DFT results

Q: What does PBEsol give for Nb2VRe in P2/m (+2% uniaxial strain along [010], other dimensions held)?
A: The min. optical phonon freq. at Γ (imag. as negative) is 149.5 cm⁻¹.

Task: estimate the PBE result for MnCu$_{3}$ in Cmmm, orthorhombic (remark: not the ground state; doubtful: it includes the strain energy of another functional's geometry).
Answer: ΔE$_{f}$ 0.15 eV per atom

Q: What does PBEsol give for Pb$_{7}$Bi$_{4}$Se$_{13}$ in C2/m, monoclinic (-1% uniaxial strain along [100])?
A: The mean atomic volume is 28.5 Å^3/atom.
As measured, unstrained Pb7Bi4Se13 (C2/m) has a volume of 28.43 Å³/atom (100 K, diffraction).

Task: estimate the LDA result for Sn7ZnO8 in Pmm2 (-0.5% biaxial strain in the (001) plane).
Answer: reciprocal of the direction-averaged inverse hole effective mass 1.588 m0

Task: estimate the PBE result for Li2PbHfSe4 in Pmm2 (remark: doubtful).
Answer: CBM effective mass 0.50 m0

Task: estimate the rev-vdW-DF2 result for tetragonal BiOBr (+0.75% uniaxial strain along [100]).
Answer: mean atomic volume 21.2 Å^3/atom
In experiments on unstrained BiOBr (P4/nmm), the volume is 20.64 Å³/atom (diffraction).

Q: What does PBE give for Ti$_{3}$VO$_{8}$ in Cm, monoclinic (-1% biaxial strain in the (001) plane)?
A: The net magnetization is 0.08 Bohr magnetons per atom.

Q: What does vdW-DF give for RbAgGeF$_{6}$ in P3m1, trigonal (remark: doubtful: it relaxed to a cell whose proportions differ from the given one's by over 8%)?
A: The reciprocal of the direction-averaged inverse hole effective mass is 5.896 m0.

Q: What does TPSS give for Ba$_{2}$TiPbO$_{6}$ in Amm2, orthorhombic?
A: The CBM effective mass is 0.51 m0.

Q: What does PW91 give for SrZrO$_{3}$ in R3m, rhombohedral (remark: doubtful: it includes the strain energy of another functional's geometry)?
A: The E − E(Amm2) is 0.26 meV/atom.

Q: What does LDA give for BaSb$_{2}$ in P2$_{1}$/m, monoclinic (+1.5% biaxial strain in the (001) plane)?
A: The average DOS within approximately ±0.2 eV of the Fermi level is 0.186 states/eV per atom, the E(ε) − E(0) is 2.534 meV/atom and the mean biaxial stress (tension positive) is 0.875 GPa.

Q: What does PBE+U give for NaLiCoF$_{4}$ in P4$_{1}$22, tetragonal?
A: The lattice constant a is 6.258 Å and the unit-cell parameter c is 8.995 Å.

Task: estimate the PBE result for Sr$_{8}$V$_{3}$Rh$_{2}$ in P$\bar{4}$m2, tetragonal.
Answer: lattice constant a 7.697 Å and unit-cell parameter c 7.667 Å

Q: What does PBEsol give for CdZnGe4O10 in Amm2?
A: The mean atomic volume is 11.3 Å^3/atom.

Q: What does PBEsol give for L12 MnPt$_{3}$ in Pm$\bar{3}$m, cubic?
A: The mean atomic volume is 14.5 Å^3/atom.
Measurements on it find a volume of 14.83 Å³/atom (diffraction).

Task: estimate the PBE result for Al2PAs in R3m.
Answer: bulk elastic modulus 75 GPa

Q: What does PBE give for ZrFe$_{6}$Ge$_{6}$ in P6/mmm, hexagonal?
A: The ΔE$_{f}$ is -0.27 eV per atom.

Task: estimate the r²SCAN result for Hg$_{4}$Sn$_{2}$S$_{5}$Te in P3m1, trigonal.
Answer: lattice constant a 4.046 Å, unit-cell parameter c 19.56 Å, crystal density 7.948 g/cc, avg. NN distance r$_{NN}$ 2.811 Å, shortest Sn–X distance (X in the first shell) 2.808 Å and maximum first-shell bond length around tin 3.021 Å

Task: estimate the SevenNet-0 (machine-learned potential) result for TiNbMo$_{2}$ in Imm2, orthorhombic (-1.5% biaxial strain in the (001) plane).
Answer: mean atomic volume 16.4 Å^3/atom

Q: What does HSEsol give for 4H-BaSrMn$_{2}$O$_{6}$ (+3% biaxial strain in the (0001) plane) (remark: not the ground state)?
A: The net magnetization is 0.60 Bohr magnetons per atom.

Task: estimate the PBEsol result for Zr2CN in R-3m (+1% biaxial strain in the (0001) plane).
Answer: average DOS within approximately ±0.2 eV of the Fermi level 0.255 states/eV per atom, Fermi velocity averaged over the Fermi surface 8.083 10⁵ m/s, E(ε) − E(0) 3.826 meV/atom and mean biaxial stress (tension positive) 5.000 GPa

Task: estimate the PET-MAD-S 1.6+D3(BJ) (machine-learned potential) result for zinc-blende AlP in F$\bar{4}$3m, cubic (-0.75% uniaxial strain along [001]).
Answer: mean atomic volume 20.2 Å^3/atom

Task: estimate the GW (G₀W₀@PBE) result for ZrSiO$_{4}$ in Cmmm, orthorhombic.
Answer: calculated band gap 3.13 eV
In the lab, ZrSiO4 (I41/amd) shows a band gap of 7.1 eV (estimate from synchrotron-excited luminescence spectra).

Task: estimate the PBE result for LiBi in P4/mmm (at 2 GPa) (remark: doubtful).
Answer: average DOS within approximately ±0.2 eV of the Fermi level 0.307 states/eV per atom